DFT results

Q: What does HSEsol give for NdPO4 [P21/c]?
A: The bulk modulus is 131 GPa.
In experiments on it, the bulk modulus is 127 GPa (polycrystal).

Task: estimate the DFT-PBEsol result for marcasite-type OsP2 [Pnnm].
Answer: lattice constant b 5.889 Å
In the lab, it shows a = 5.101, b = 5.902, c = 2.918 Å (diffraction, on the paper's own axes).

Task: estimate the optB86b-vdW result for δ-Er2S3 (remark: 4f levels left out).
Answer: calculated least direct gap 1.38 eV
In the lab, it shows a band gap of 2.58 eV (monoclinic, single crystal).

Q: What does DFT-r2SCAN give for orthorhombic SiP?
A: The lattice constant a is 3.522 Å, the lattice constant b is 20.532 Å and the lattice constant c is 14.484 Å.
Experimentally, SiP (Cmc21) has a = 3.526, b = 20.563, c = 13.666 Å (single crystal, 293 K, single-crystal X-ray diffraction, on the paper's own axes).

Task: estimate the r²SCAN+D3 result for Nb3Br8 [R-3m].
Answer: calculated least direct gap 0.64 eV
Experiment gives it an optical gap of 0.37 eV (layer-dimerized low-temperature phase, single crystal, FTIR transmission spectroscopy).

Q: What does BEEF-vdW give for brannerite-type MgV2O6 [C2/m] (remark: it relaxed far from the starting structure)?
A: The formation energy is -2.50 eV per atom.
When it is measured, the formation enthalpy is -526.19 kcal/mol (298 K).

Task: estimate the DFT-HSE06 result for witherite (BaCO3) [Pnma].
Answer: calculated least direct gap 6.28 eV

Task: estimate the DFT-PBE result for EuCdGeS4 [Ama2].
Answer: volume 24.4 Å³ per atom

Q: What does BLYP give for Mn3Ta2O8 [I41/a] (remark: in its own antiferromagnetic order)?
A: The net magnetic moment is 0.00 μB per atom.

Q: What does DFT (LDA) give for wulfenite (PbMoO4) [I41/a] (remark: the highest of several in any direction)?
A: The LO phonon at Γ is 888 cm⁻¹.

Q: What does HSEsol give for gurimite (Ba3V2O8)?
A: The highest phonon at Γ with LO-TO splitting is 974 cm⁻¹.

Task: estimate the HSEsol result for MnPS3 [C2/m].
Answer: formation energy -0.72 eV per atom

Q: What does rVV10 give for TbMnO3 [Pnma]?
A: The formation energy is -2.85 eV per atom.

Q: What does r²SCAN0 give for rock-salt RbBr [Fm-3m]?
A: The calculated least direct gap is 6.48 eV.
Experimentally, it has a band gap of 7.4 eV (rocksalt).

Q: What does RPBE give for ZrGeTe4 [Cmc21] (remark: it relaxed far from the starting structure)?
A: The lattice constant a is 4.071 Å, the lattice constant b is 21.758 Å and the lattice constant c is 11.284 Å.
When it is measured, a = 3.986, b = 15.95, c = 11.021 Å (orthorhombic layered, single crystal XRD, on the paper's own axes).

Q: What does DFT-r2SCAN give for InVO4 [Cmcm]?
A: The bulk modulus is 88 GPa.
Measurements on it find a bulk modulus of 69 GPa (CrVO4-type).

Task: estimate the optB86b-vdW result for cubic perovskite CaTiO3.
Answer: volume 11.5 Å³ per atom
When CaTiO3 (Pnma) is measured, the volume is 11.18 Å³/atom (diffraction).

Q: What does HISS give for zircon-type YVO4 (on the r2SCAN structure)?
A: The calculated band gap is 5.21 eV.
Experimentally, it has an optical gap of 4.0 eV (approximate absorption edge).

Task: estimate the G0W0 from HSE06 result for La10OSe14 [I41/acd] (on the r2SCAN+rVV10 structure).
Answer: calculated band gap 2.76 eV

Q: What does rVV10 give for TiAu2 [I4/mmm]?
A: The volume is 17.6 Å³ per atom.
Experiment gives it a volume of 16.74 Å³/atom (diffraction).

Q: What does DFT-HSE06 give for IrGe [Pnma]?
A: The formation energy is -0.45 eV per atom.
When IrGe (Pnma) is measured, the formation enthalpy is -66.2 kJ/mol (by direct synthesis calorimetry).

Q: What does RPBE give for K3SbS4 [Cmc21] (remark: the highest polar mode's)?
A: The TO phonon at Γ is 353 cm⁻¹.

Q: What does r²SCAN+rVV10 give for AuGa2 [Fm-3m]?
A: The elastic constant C33 is 114 GPa, the elastic constant C44 is 24.6 GPa and the elastic constant C66 is 24.6 GPa.

Q: What does DFT-r2SCAN give for AlI3 [P21/c]?
A: The lattice constant a is 9.840 Å, the lattice constant b is 6.313 Å, the lattice constant c is 12.245 Å and the cell angle β is 108.06 degrees.

Q: What does r²SCAN+D4 give for WTe2 [Pmn21]?
A: The formation energy is -0.12 eV per atom.
As measured, WTe2 (Pmn21) has a formation enthalpy of -38 kJ/mol, or -0.131 eV/atom (single crystal, 298.15 K, fluorine combustion calorimetry).

Q: What does vdW-DF2 give for NdB4 [P4/mbm]?
A: The volume is 11.2 Å³ per atom.
Experimentally, NdB4 (P4/mbm) has a volume of 10.56 Å³/atom (diffraction).

Q: What does AM05 give for pyrite-type RhSe2 [Pa-3]?
A: The formation energy is -0.43 eV per atom.

Q: What does r²SCAN-L give for rock-salt PbSe [Fm-3m]?
A: The calculated band gap is 0.69 eV.
In experiments on it, the band gap is 0.28 eV (300 K, direct).

Task: estimate the revPBE+D3 result for rock-salt KCl [Fm-3m].
Answer: formation energy -2.16 eV per atom
In experiments on it, the formation enthalpy is -435.9 kJ/mol (sylvite, 298 K).

Q: What does SCAN give for wurtzite-stannite Cu2CdGeS4 [Pmn21]?
A: The lattice constant a is 7.681 Å, the lattice constant b is 6.529 Å and the lattice constant c is 6.281 Å.
Measurements on it find a = 7.705 Å (powder X-ray diffraction, on the paper's own axes).

Q: What does r²SCAN+rVV10 give for CrB-type NbB?
A: The longitudinal speed of sound is 8.61 km/s, the transverse speed of sound is 5.31 km/s and the Debye temperature is 774 K.
Experiment gives it a Debye temperature of 566 K (0 K).

Q: What does B3LYP give for CsMnBr3 [P63/mmc]?
A: The volume is 37.1 Å³ per atom.
Experimentally, it has a volume of 32.76 Å³/atom (diffraction).